First-principles data

Compound, Space group, Theory, Average ion-clamped dielectric constant, experiment
Ca1 O8 S2 Sr1, "P-3m1, No. 164", r2SCAN, 2.40, -
Cu2 S4 Sn1 Zn1, "I-42m, No. 121", r2SCAN, 9.40, Cu2 S4 Sn1 Zn1 (I-4): electronic permittivity 7.2 (room-temperature ellipsometry)